First-principles data

With HSE, we obtain for GaAl2N3 (gallium aluminum nitride) (space group Amm2, orthorhombic) a calculated direct band gap of 3.722 eV. In the lab, GaAl2N3 (alloy, P63mc) shows a band gap of 4.87 eV (film, optical transmittance and reflectance).